DFT results

Bi₄Te₃S₃ [#8]; rev-vdW-DF2; net moment 0.0 μB per atom
Cu₂PbO₂ [#15]; BSE on r2SCAN; linear dichroism of the O K edge 1.37 Mb; depth of the O K edge's first peak under the conduction band by the Bethe-Salpeter equation -0.9 eV
Pd₄Ba₃As₄ [#47]; r2SCAN; net moment 0.0 μB per atom
cubic CaZrF6 [Fm-3m]; HSE06; calculated band gap 9.3 eV
CrY₃O₆ [#148]; HSE06; strength of the strongest infrared line in HSE06 1664 km/mol per formula unit; strength per volume of all the infrared lines in HSE06 61.80 km/mol per Å³; share of the strongest infrared line in the strength of all, in HSE06 20 %; highest vibration at Γ, without the longitudinal shift, in HSE06 642 cm⁻¹
Ca2PbSnTe4 [R-3m]; HSE06; calculated band gap 1.7 eV
Mo₃VFeMgO₁₄ [#4]; r2SCAN+U, with HSE06's ε∞; largest coupling of a longitudinal thickness vibration 0.6 %; largest longitudinal piezoelectric voltage coefficient 32.2 mV m/N; largest harvesting figure e31,f²/ε 0.5 GPa; largest coupling of a shear thickness vibration 0.6 %
SnAl₂Te [#122]; Boltzmann equation in the hybrid HSE06; share of the lattice thermal conductivity that is tunnelling between modes at 300 K by the Boltzmann equation in HSE06 1.00 %; ratio of the best direction's lattice thermal conductivity to the worst's at 300 K by the Boltzmann equation in HSE06 1.16; lattice thermal conductivity in its worst direction at 300 K by the Boltzmann equation in HSE06 16.45 W/(m K); mean width of the phonons, as a share of their frequency, at 300 K by the Boltzmann equation in HSE06 0.70 %; mean lattice thermal conductivity in HSE06 at 300 K 18.2 W/(m K)
Mg₂BaSe₃ [#63]; r2SCAN+rVV10; static permittivity 14
LiSbO3 [R3c]; Boltzmann equation in r2SCAN; share of the lattice thermal conductivity that is tunnelling between modes at 300 K by the Boltzmann equation in r2SCAN 2.00 %; ratio of the best direction's lattice thermal conductivity to the worst's at 300 K by the Boltzmann equation in r2SCAN 1.44; lattice thermal conductivity in r2SCAN at 300 K in the worst direction 15.62 W/(m K); mean width of the phonons, as a share of their frequency, at 300 K by the Boltzmann equation in r2SCAN 1.20 %; mean lattice thermal conductivity at 300 K by the Boltzmann equation in r2SCAN 17.90 W/(m K)
Cs₂TeOF₄ [#63]; perturbation theory for the dielectric response (r2SCAN); electronic permittivity behind the polarons 2.51
alpha-VBiPbO₅, (10-1) surface; r2SCAN; surface energy 0.4 J/m²
monoclinic perovskite bismuth scandium oxide; an optimally tuned hybrid (PBE-based, with a spin-orbit correction); calculated excess of the least direct gap over the band gap, by the optimally tuned hybrid 0.16 eV
SnZrO₄ [#13], temperature: 900, bands: hse06, carriers: electrons, doping: 19; phonons at Γ and the response to a field (r2SCAN); static permittivity, as AMSET was given it 18.2; polar phonon's effective energy 75 meV
AuSb [#194], (10-11) surface; r2SCAN+rVV10; work function 4.7 eV
Zr2TiN [Immm]; phonons alone in r2SCAN, at 300 K; mean free path of electrons at 300 K 5.0 nm; phonon-limited resistivity at 300 K 35.18 μΩ cm
GaNb₃C₂ [#194]; phonons alone in PBEsol, at 300 K; mean free path of electrons at 300 K 5.6 nm
magnesium dititanate [#15]; r2SCAN; calculated band gap 3.2 eV [experimental value: MgTi2O5 (Cmcm): band gap = 3.6 eV (298 K)]
Ag2CdSnTe4 [I-4], pair: Ag Cd; a learned potential, in random cells that it relaxed and DFT didn't; ordering energy by a learned potential, in cells that it relaxed and DFT didn't 15 meV per atom
TiSiO4 [I41/amd], temperature: 300, mass of: Ti, mass: 178.5; Boltzmann equation in r2SCAN, with Ti's mass set to 178.5; share of the lattice thermal conductivity that is tunnelling between modes at 300 K by the Boltzmann equation in r2SCAN, with one element's mass changed 6.95 %; share of the heat-carrying phonons' scattering that is by four-phonon collisions at 300 K by the Boltzmann equation in r2SCAN, with one element's mass changed 8.5 %; free path beyond which half of the heat is carried at 300 K by the Boltzmann equation in r2SCAN, with one element's mass changed 14.8 nm; lattice thermal conductivity along a at 300 K by the Boltzmann equation in r2SCAN, with one element's mass changed 7.42 W/(m K); lattice thermal conductivity along b at 300 K by the Boltzmann equation in r2SCAN, with one element's mass changed 7.42 W/(m K); lattice thermal conductivity along c at 300 K by the Boltzmann equation in r2SCAN, with one element's mass changed 7.07 W/(m K)
Tc3Co4Ge [I4/mmm]; r2SCAN, harmonic; highest phonon at Γ without the LO shift by r2SCAN 280 cm⁻¹; most imaginary phonon (negative, or 0 if there is none) by r2SCAN -19 cm⁻¹; lowest optical phonon at Γ (negative if imaginary) by r2SCAN 123 cm⁻¹; top of the phonon spectrum by r2SCAN 294 cm⁻¹; lowest phonon among the waves that double the cell (negative if imaginary) by r2SCAN -19 cm⁻¹
Cd₂HgCaSe₄ [#121], (103) surface; r2SCAN+rVV10; surface energy 0.5 J/m²
stibnite (antimony(III) sulfide) [#62]; r2SCAN+rVV10; calculated band gap 1.3 eV [experimental value: band gap = 1.7 eV (orthorhombic stibnite, single crystal, optical absorption)]
spinel Co3Se4 [Fd-3m]; r2SCAN+rVV10; shear modulus 50 GPa; Young's modulus 127 GPa
TiScSb [#139]; r2SCAN+rVV10; bulk modulus 95 GPa
Cu₃K₃P₂ [#166]; BSE on r2SCAN; linear dichroism of the P K edge 0.08 Mb; depth of the P K edge's first peak under the conduction band by the Bethe-Salpeter equation -0.6 eV
AgCuZnGeTe4 [I-4]; HSE06; energy of formation -0.3 eV per atom
Ba2Rh2Sn [C2/c]; r2SCAN+rVV10; spin polarisation of the current, negative for the minority spin 0.00 %; root-mean-square Fermi velocity 3.33 10⁵ m/s; lowest plasma frequency of any direction 1.92 eV; resistivity times mean free path 27.4 10⁻¹⁶ Ω m²; resistivity times mean free path, along the best axis 16.3 10⁻¹⁶ Ω m²; resistivity times mean free path, along the worst axis 47.4 10⁻¹⁶ Ω m²
Al2BiSb [I-42d]; r2SCAN+rVV10; volume 30 Å³ per atom
protoenstatite (magnesium metasilicate); r2SCAN; volume 11 Å³ per atom [experimental value: volume = 10.75 Å³/atom (diffraction)]
Ca4Bi2O9 [P-3c1], (10-12) surface; r2SCAN; surface energy 1.0 J/m²
MnBaTe₂ [#62], (001) surface; r2SCAN+rVV10; surface energy 0.5 J/m²